DFT results

barium manganese tetrafluoride (space group Cmc2_1, no. 36) by r2SCAN+U => highest phonon frequency ω_max 471 cm-1, frequency of the highest longitudinal optical (LO) mode at the Γ point 470 cm-1, mean vibrational frequency 209 cm-1, equivalent Debye temperature for the first phonon frequency moment 401 K, largest phonon band gap 0 cm-1, ZPE 38.9 meV per atom
MgZn2F6 (space group P-31m), electrons by r2SCAN + SOC => maximum power factor per unit relaxation time (PF/τ) at 300 K 3.0 ×10¹⁰ W/(m K² s), maximum power factor per unit relaxation time (PF/τ) at 600 K 8.3 ×10¹⁰ W/(m K² s), maximum power factor per unit relaxation time (PF/τ) at 900 K 15 ×10¹⁰ W/(m K² s)
CuBeGaSe3 (copper beryllium gallium selenide) (space group Cm, no. 8) by DFT-r2SCAN => phonon free energy at 50 K 38 meV per atom, phonon free energy at 100 K 34 meV per atom, phonon free energy at 200 K 17 meV per atom, phonon free energy at 298 K -11 meV per atom, phonon free energy at 600 K -137 meV per atom, phonon free energy at 1000 K -363 meV per atom
LiMnC2O6 (space group P-1, no. 2) by r2SCAN+U => average on-site force constant of Li 37 N/m, average on-site force constant of Mn 307 N/m, average on-site force constant of C 878 N/m, average on-site force constant of O 404 N/m
intermetallic HfNi3 (space group R-3m, no. 166), p-type carriers by HSE06 + SOC => thermopower S with 1e+18 carriers/cm³ at 600 K -5 uV/K, thermopower S with 1e+19 carriers/cm³ at 600 K -5 uV/K, thermopower S with 1e+20 carriers/cm³ at 600 K -5 uV/K, thermopower S with 1e+21 carriers/cm³ at 600 K 9 uV/K
Cs3Cu2Br5 (space group Pnma) by r2SCAN+rVV10 => average on-site force constant of Cs 27 N/m, average on-site force constant of Cu 66 N/m, average on-site force constant of Br 51 N/m
dilithium tetraborate (space group I4_1cd, no. 110) by DFT-r2SCAN => stiffness matrix element C11 132 GPa, stiffness matrix element C12 -2.0 GPa, stiffness matrix element C13 24.8 GPa, stiffness matrix element C33 44.3 GPa, stiffness matrix element C44 57.2 GPa, stiffness matrix element C66 57.9 GPa; vs lab value: C11 = 130.9 GPa (tetragonal), C12 = 1.1 GPa, C13 = 30 GPa (single crystal), C33 = 55.4 GPa (tetragonal), C44 = 57.5 GPa (single crystal, 298 K, plate resonance), C66 = 46 GPa (single crystal)
titanium diphosphate (space group Pa-3, no. 205), negative charge carriers (e⁻) by r2SCAN + SOC => thermopower S with 1e+18 carriers/cm³ at 900 K -779 uV/K, thermopower S with 1e+19 carriers/cm³ at 900 K -581 uV/K, thermopower S with 1e+20 carriers/cm³ at 900 K -383 uV/K, thermopower S with 1e+21 carriers/cm³ at 900 K -188 uV/K
Mg2InTaO6 (space group R3) by DFT-r2SCAN => position of the strongest Raman peak 280 cm-1, strongest Raman peak area as % of total spectral area 14, Raman efficiency dS/dΩ of the most intense line 42 ×10⁻⁹ per cm per sr, Raman scattering efficiency dS/dΩ summed over all modes 310 ×10⁻⁹ per cm per sr, mean optical dielectric constant 3.96
BaCaTe2 (barium calcium telluride) (space group R-3m, no. 166), p-type carriers by HSE06 + SOC => thermopower S with 1e+18 carriers/cm³ at 900 K 604 uV/K, thermopower S with 1e+19 carriers/cm³ at 900 K 407 uV/K, thermopower S with 1e+20 carriers/cm³ at 900 K 220 uV/K, thermopower S with 1e+21 carriers/cm³ at 900 K 81 uV/K
BaZrWO6 (barium zirconium tungsten oxide) (space group P-31c, no. 163), T = 600 K by DFT-r2SCAN => frequency below which phonons contribute 50% of κL 48 cm-1, frequency below which phonons contribute 90% of κL 222 cm-1
TaMoN (tantalum molybdenum nitride) (space group P4/nmm, no. 129) by DFT-r2SCAN => superconducting transition temperature for μ* = 0.10 1.1 K, superconducting transition temperature for μ* = 0.16 0.17 K
AgZrF6 (silver zirconium fluoride) (space group P-1, no. 2) by r2SCAN and HSE06 => highest polar longitudinal optical phonon frequency 646 cm-1
defect chalcopyrite Al2HgSe4, p-type carriers by HSE06 + SOC => thermopower S with 1e+18 carriers/cm³ at 600 K 734 uV/K, thermopower S with 1e+19 carriers/cm³ at 600 K 536 uV/K, thermopower S with 1e+20 carriers/cm³ at 600 K 343 uV/K, thermopower S with 1e+21 carriers/cm³ at 600 K 167 uV/K
MgScON (space group P4/mmm) by DFT-r2SCAN => effective LO phonon energy ħω_LO 85 meV
Ca2Cu2ZrS5 (calcium copper zirconium sulfide) (space group C2/m, no. 12), T = 300 K by DFT-r2SCAN => intragranular κ_lat along the a axis (grain size 100 nm) 0.99 W/m·K, κL along b in a single 100 nm grain 2.3 W/m·K, c-axis lattice thermal conductivity of a single 100 nm grain 0.89 W/m·K